First-principles data

According to PBE+D3(BJ), WMoSSe3 (space group P3m1) has a unit cell dimension a of 3.244 Å and a c-axis lattice parameter of 25.17 Å. According to PBE+D3(BJ), TaS2 (space group R-3m) has a formation energy per atom of -1.1 eV atom⁻¹. In the lab, TaS2 (hexagonal) shows a formation enthalpy of -354 kJ/mol (298 K). According to PET-OMAD-S (machine-learned potential), w-BN (space group P63mc) has a volume per atom of 6 Å3/atom. When BN (F-43m) is measured, the volume is 5.91 Å³/atom (diffraction). According to PET-MAD-S 1.6 (machine-learned potential), a neutral N vacancy (next to 3 W and 2 Zr) in ZrWN2 (space group P-6m2) (32-atom cell, from the pure elements) has a formation enthalpy of 1.6 eV. According to DFT-PBE, the (11-20) surface plane of RuCuAl4 (space group R-3m) (4.1 Å thin film) has a density of states within about 0.2 eV of the Fermi energy of 0.748 states/eV per atom. At the SevenNet-l3i5 (machine-learned potential) level, the (001) surface plane of Mn2SiGe (space group P2_1) (9.2 Å thin film) shows a surface energy per unit area of 1.7 J m-2. At the SevenNet-l3i5 (machine-learned potential) level, NaAgN2O4 (space group Cm) shows a formation energy per atom of -0.5 eV atom⁻¹. At the DFT-PBE level, Fe (space group I4/mmm) shows a unit cell dimension a of 2.421 Å and a c-axis lattice parameter of 3.683 Å. At the PET-MAD-S 1.6 (machine-learned potential) level, P substituting for Te in ThGeTe (space group I4/mmm) (1 in 10) shows a substitution energy E_sub of 0.8 eV. At the vdW-DF-cx level, a 2D sheet of YLuCl6 (space group C2) (4 layers thick) shows an electron affinity χ of 3.4 eV. According to DFT-HSE06, Al3B2P2As3 (space group R3m) has a theoretical maximum gap around the Fermi energy of 1.329 eV and a theoretical highest occupied to lowest unoccupied eigenvalue gap of 1.329 eV. According to DFT-PBEsol, the (11-20) surface plane of Pb2CGe (space group R3m) (4.1 Å thin film) has a theoretical energy band gap of 0.5 eV.